Simulation summary

[r2SCAN] NaAgCdSnS4 (space group I-4): volume = 25.6 Å³/atom
[r2SCAN+D3(BJ)] SiSe2 (space group C2/c): computed VBM–CBM gap = 2.06 eV [experiment: SiSe2 (phase not stated): band gap = 2.4 eV]
[LDA] CsRbS2 (space group Imm2) (remark: without LO-TO splitting): highest phonon wavenumber at q = 0 (without LO–TO splitting) = 483 1/cm
[PBEsol] YAgZnAl2 (space group I4mm): computed VBM–CBM gap = 0.00 eV
[SevenNet-0 (machine-learned potential)] CdSn2As2 (space group R-3m), +1.5% shear strain between [11-20] and [1-100] (remark: without LO-TO splitting): highest phonon wavenumber at q = 0 (without LO–TO splitting) = 157 1/cm
[HSE06] Cs2SnCd2Te4 (space group C2/m): speed of sound (shear waves, polycrystal) = 1.460 km/s, θ_D^el = 142.3 K
[WC] Ga5AlP4As2 (space group P3m1): volume = 21.6 Å³/atom
[r2SCAN] L11 PtCu (space group R-3m), +1.5% biaxial strain parallel to (11-20) (remark: without LO-TO splitting): highest phonon wavenumber at q = 0 (without LO–TO splitting) = 221 1/cm
[r2SCAN+D3(BJ)] trigonal Se (space group P3121), +3% uniaxial strain along [0001]: lowest optical phonon frequency at Γ (imaginary shown as negative) = 107.4 1/cm, average lattice thermal conductivity at 300 K = 2.690 W/(m·K), lattice thermal conductivity parallel to c (300 K) = 5.897 W/(m·K), κ_l,avg (300 K, no isotope scattering) = 2.747 W/(m·K) [experiment: unstrained Se (P3121): thermal conductivity = 4.52 W/(m K) (along c, 300 K, compiled reference value); unstrained Se (hexagonal, P3121): thermal conductivity = 2.1 W/(m K) (polycrystal, 298 K)]
[GLLB-SC] sodium nitrate (space group R32): computed direct band gap = 5.995 eV
[SOGGA11-X] RbNa2YCl6 (space group R3): computed VBM–CBM gap = 8.34 eV
[PET-OMat-S (machine-learned potential)] BeHg3Te3S (space group R3m): volume = 30.3 Å³/atom
[r2SCAN] Li2Ta2SeS3 (space group P3m1): average electron effective mass = 0.50 m_e
[r2SCAN] lead(IV) oxide (space group I41/amd), +3% biaxial strain parallel to (100): unit-cell edge length c = 11.07 angstrom, mass per unit volume = 7.988 g/cm^3, average nearest-neighbor distance = 2.158 angstrom, shortest Pb–X distance (X in the first shell) = 2.152 angstrom, first-shell Pb bond distance (max.) = 2.238 angstrom, relative change in the (100) interplanar spacing = -2.409 % [experiment: unstrained PbO2 (tetragonal, P42/mnm): density = 9375 kg/m³ (293 K)]
[r2SCAN-L] Sc6O (space group P-31m), -1.5% uniaxial strain parallel to [0001]: electronic DOS in a window of about ±0.2 eV centered on the Fermi energy = 1.470 states/eV per atom, elastic strain energy = 2.017 meV/atom, tension-positive uniaxial stress = -1.892 GPa
[r2SCAN] NbCuCo4 (space group F-43m): volume = 12.2 Å³/atom
[PBEsol] Sr2Cu2Ga (space group Immm): enthalpy of formation = -0.18 eV atom⁻¹
[HSE06] TaAlB4 (space group P6/mmm): computed VBM–CBM gap = 0.00 eV
[HSE06+D3] SeICl (space group P1): computed direct band gap = 2.055 eV
[DSH] Tl3SO4F (space group P-43m): computed direct band gap = 5.516 eV
[r2SCAN] AgPd2Pt5 (space group Amm2): electronic DOS in a window of about ±0.4 eV centered on the Fermi energy = 1.298 states/eV per atom, isotropic shear modulus μ (Hill approximation) = 51.10 GPa, E_VRH = 142.2 GPa, highest Γ-point phonon frequency of the simulation cell = 213.3 1/cm, mixing energy relative to Ag3Pt5 and Pd3Pt5 in the Amm2 structure = -6.526 meV/atom, VRH Poisson's ratio = 0.392
[PET-MAD-S 1.6 (machine-learned potential)] AgIn2AlF6 (space group Fm-3m) (remark: doubtful: the cell is unstable against strain in DFT): elastic constant C11 = 87.19 GPa, elastic constant C12 = 54.36 GPa, elastic constant C44 = -2.36 GPa
[r2SCAN] BeZnSe2 (space group P-4m2), +1% uniaxial strain parallel to [001]: length of lattice vector a = 3.802 angstrom, unit-cell edge length c = 5.521 angstrom, mass per unit volume = 4.833 g/cm^3, average nearest-neighbor distance = 2.312 angstrom, shortest Zn–X distance (X in the first shell) = 2.433 angstrom, first-shell Zn bond distance (max.) = 2.433 angstrom
[r2SCAN] NbSiAs (space group P4/nmm), -1% biaxial strain parallel to (110): ρ(300 K) = 38.2 uOhm cm [experiment: unstrained NbSiAs (P4/nmm): resistivity = 410 μΩ cm (300 K)]